{"compound": "Al2AsSb", "space_group": "#156", "system": "under biaxial strain of +1% in the (0001) plane", "method": "r2SCAN", "unit cell dimension a [Å]": 4.222, "unit cell dimension c [Å]": 6.874, "D_calc [g/cm3]": 3.923, "mean NN distance [Å]": 2.531, "shortest Al nearest-neighbour distance [Å]": 2.475, "longest Al bond length in the first coordination shell [Å]": 2.677}
{"compound": "Mo2ReSSe5", "space_group": "#8", "system": "under biaxial strain of -1.6% in the (001) plane", "method": "r2SCAN+D3(BJ)", "unit cell dimension a [Å]": 5.580, "b-axis lattice constant [Å]": 9.637, "unit cell dimension c [Å]": 6.751, "D_calc [g/cm3]": 7.646, "mean NN distance [Å]": 2.449, "shortest S nearest-neighbour distance [Å]": 2.356}
{"compound": "In6PSb5", "space_group": "#21", "system": "external pressure of 0.5 GPa", "method": "r2SCAN", "unit cell dimension a [Å]": 6.424, "b-axis lattice constant [Å]": 19.24, "unit cell dimension c [Å]": 6.426, "D_calc [g/cm3]": 5.555, "mean NN distance [Å]": 2.725, "shortest In nearest-neighbour distance [Å]": 2.604}
{"compound": "BeZn2Se3", "space_group": "#156", "system": "external pressure of 1 GPa", "method": "r2SCAN", "unit cell dimension a [Å]": 3.872, "unit cell dimension c [Å]": 9.524, "D_calc [g/cm3]": 5.059, "mean NN distance [Å]": 2.331, "average Se-site bond length (4 nearest neighbors) [Å]": 2.376}
{"compound": "TaSn2S2Se4", "space_group": "#156", "method": "rVV10", "unit cell dimension a [Å]": 3.743, "unit cell dimension c [Å]": 18.27, "D_calc [g/cm3]": 5.979, "mean NN distance [Å]": 2.663}
{"compound": "ZrTaSnSe6", "space_group": "P3m1", "method": "r2SCAN+D3(BJ)", "unit cell dimension a [Å]": 3.701, "unit cell dimension c [Å]": 18.61, "D_calc [g/cm3]": 6.503, "mean NN distance [Å]": 2.661}
{"compound": "Mg2InSbO6", "space_group": "#146", "method": "r2SCAN", "unit cell dimension a [Å]": 5.248, "unit cell dimension c [Å]": 14.10, "D_calc [g/cm3]": 5.647, "mean NN distance [Å]": 2.015, "measured": "Mg2InSbO6 (rhombohedral Mg3TeO6 type, R-3): density 5.43 g/cm³ (X-ray density)"}
{"compound": "HfAu2", "space_group": "#139", "method": "PBEsol", "unit cell dimension a [Å]": 3.518, "unit cell dimension c [Å]": 8.658, "D_calc [g/cm3]": 17.74, "mean NN distance [Å]": 2.870, "measured": "a = 3.527, c = 8.663 Å (MoSi2 type)"}
{"compound": "Si3GeTe4I4", "space_group": "#1", "system": "under biaxial strain of -1.5% in the (010) plane", "method": "r2SCAN+D3(BJ)", "unit cell dimension a [Å]": 7.682, "b-axis lattice constant [Å]": 7.886, "unit cell dimension c [Å]": 7.919, "D_calc [g/cm3]": 4.643, "mean NN distance [Å]": 2.447, "shortest I nearest-neighbour distance [Å]": 2.432}
{"compound": "ZrGeO4", "space_group": "#65", "method": "HSE06", "unit cell dimension a [Å]": 6.505, "b-axis lattice constant [Å]": 6.664, "unit cell dimension c [Å]": 3.059, "D_calc [g/cm3]": 5.706, "mean NN distance [Å]": 1.933, "shortest O nearest-neighbour distance [Å]": 1.877}
{"compound": "In4NP3", "space_group": "#160", "system": "under biaxial strain of +1% in the (0001) plane", "method": "r2SCAN", "unit cell dimension a [Å]": 4.062, "unit cell dimension c [Å]": 39.32, "D_calc [g/cm3]": 5.020, "mean NN distance [Å]": 2.418, "shortest P nearest-neighbour distance [Å]": 2.517, "longest P bond length in the first coordination shell [Å]": 2.554}
{"compound": "paramontroseite VO2", "space_group": "Pnma", "system": "+2% biaxial strain in the (001) plane", "method": "r2SCAN", "unit cell dimension a [Å]": 9.467, "b-axis lattice constant [Å]": 2.892, "unit cell dimension c [Å]": 4.721, "D_calc [g/cm3]": 4.263, "mean NN distance [Å]": 1.853, "shortest V nearest-neighbour distance [Å]": 1.843, "measured": "VO2 (Pnma): a = 9.39, b = 2.93, c = 4.89 Å (diffraction, on the paper's own axes); unstrained VO2 (paramontroseite, orthorhombic, Pnma): density 4 g/cm³"}